Within DFT (LDA), a sheet of CoSBr (C2/m) (1 layer) (remark: doubtful: it includes the strain energy of another functional's geometry) is found to have an enthalpy of formation of -0.62 eV atom⁻¹.
Ca2Ni (Pnma, No. 62) was studied in OFR2 (remark: doubtful: it includes the strain energy of another functional's geometry), where its enthalpy of formation equals -0.09 eV atom⁻¹.
SrPb4Se2S3 (Immm) was studied in DFT (r2SCAN), where its enthalpy of formation equals -1.01 eV atom⁻¹.
Cu2ZnSnSeTe3 (Cm, No. 8) was studied in DFT (LDA) (remark: doubtful: it includes the strain energy of another functional's geometry), where its enthalpy of formation equals -0.20 eV atom⁻¹.
Within vdW-DF3-opt2, Rh2Zn (I4/mmm) (remark: doubtful: it includes the strain energy of another functional's geometry) is found to have an enthalpy of formation of -0.18 eV atom⁻¹.
Within r2SCAN+D3(BJ), Bi3InSb2Te9 (Cm, No. 8) is found to have an enthalpy of formation of -0.24 eV atom⁻¹.
YSc4 (I4/mmm, No. 139) was studied in rMS-RPBEl (remark: doubtful: it includes the strain energy of another functional's geometry), where its enthalpy of formation equals 0.08 eV atom⁻¹.
Within hybrid DFT (HSE06), ordered TiMo0.5W0.5Ge2Si2 (C222, No. 21) is found to have an enthalpy of formation of -0.31 eV atom⁻¹.
Within DFT (PBEsol), LaAuZn2In (I-4m2, No. 119) is found to have an enthalpy of formation of -0.46 eV atom⁻¹.
TlInAl2Po4 (I422) was studied in vdW-DF-cx, where its enthalpy of formation equals -0.25 eV atom⁻¹.
Within hybrid DFT (HSE06), CaIr2B2 (Fddd, No. 70) (remark: doubtful: it includes the strain energy of another functional's geometry) is found to have an enthalpy of formation of -0.77 eV atom⁻¹.
Within MS0, Ga3AlN2As2 (Cm) (remark: doubtful: it includes the strain energy of another functional's geometry) is found to have an enthalpy of formation of -0.23 eV atom⁻¹.
Hg2Zn3Te5 (R3m) was studied in hybrid DFT (HSE06), where its enthalpy of formation equals -0.46 eV atom⁻¹.
Hf2MoIn (P4/mmm, No. 123) was studied in DFT (r2SCAN), where its enthalpy of formation equals -0.28 eV atom⁻¹.
InGa4PAs4 (Imm2) was studied in PBEsol+D3(BJ) (remark: doubtful: it includes the strain energy of another functional's geometry), where its enthalpy of formation equals -0.26 eV atom⁻¹.
Within DFT (r2SCAN), SrAu2SnS4 (I222, No. 23) is found to have an enthalpy of formation of -0.83 eV atom⁻¹.
V5Al3 (I4/mmm, No. 139) was studied in PET-OMAD-S (machine-learned potential), where its enthalpy of formation equals -0.14 eV atom⁻¹.
Within hybrid DFT (HSE06), BaAgGa3 (I4mm, No. 107) (remark: doubtful: it includes the strain energy of another functional's geometry) is found to have an enthalpy of formation of -0.38 eV atom⁻¹.
kermesite (Sb2OS2) (P-1) was studied in rev-vdW-DF2, where its enthalpy of formation equals -0.75 eV atom⁻¹.
Within r2SCAN+D3(BJ), HfZrTiS6 (Cm, No. 8) is found to have an enthalpy of formation of -1.77 eV atom⁻¹.
Within DFT (LDA), Ni3AgCu4 (Pmm2, No. 25) (remark: doubtful: it includes the strain energy of another functional's geometry) is found to have an enthalpy of formation of 0.09 eV atom⁻¹.
Within vdW-DF2, AuSnSbTe3 (P21/m, No. 11) (remark: doubtful: it includes the strain energy of another functional's geometry) is found to have an enthalpy of formation of 0.16 eV atom⁻¹.
TaSeTe (P3m1) was studied in DFT (LDA) (remark: doubtful: it includes the strain energy of another functional's geometry), where its enthalpy of formation equals -0.54 eV atom⁻¹.
Within r2SCAN+D3(BJ), Ca2NCl (P63/mmc) (remark: doubtful: it includes the strain energy of another functional's geometry) is found to have an enthalpy of formation of -1.90 eV atom⁻¹.
W3SeS5 (Cm, No. 8) was studied in DFT (LDA) (remark: doubtful: it includes the strain energy of another functional's geometry), where its enthalpy of formation equals -0.95 eV atom⁻¹.
Within hybrid DFT (HSE06), Ti6VRh5 (Cmmm, No. 65) (remark: doubtful: it includes the strain energy of another functional's geometry) is found to have an enthalpy of formation of -0.85 eV atom⁻¹.
LaPtGe3 (P2/m, No. 10) was studied in MACE-MPA-0 (machine-learned potential), where its enthalpy of formation equals -0.72 eV atom⁻¹.
Within DFT (PBEsol), ZnN2O6 (Pa-3, No. 205) is found to have an enthalpy of formation of -0.67 eV atom⁻¹. As measured, it has a formation enthalpy of -483.7 kJ/mol (298 K).
Within SevenNet-0 (machine-learned potential), ordered Ag2HgSnSe3.5S0.5 (Pm, No. 6) is found to have an enthalpy of formation of -0.26 eV atom⁻¹.
W2S5O (C2/m, No. 12) was studied in hybrid DFT (HSE06) (remark: doubtful: it relaxed to a cell whose proportions differ from the given one's by over 8%), where its enthalpy of formation equals -0.34 eV atom⁻¹.
Within DFT (LDA), BaSrNiH4 (Cmcm, No. 63) (remark: doubtful: it includes the strain energy of another functional's geometry) is found to have an enthalpy of formation of -0.47 eV atom⁻¹.
Within hybrid DFT (HSE06), TaPd3 (P21/m, No. 11) (remark: doubtful: it includes the strain energy of another functional's geometry) is found to have an enthalpy of formation of -0.62 eV atom⁻¹. As measured, TaPd3 (I4/mmm) has a formation enthalpy of -144.4 kJ/mol (direct synthesis calorimetry at 1473 K).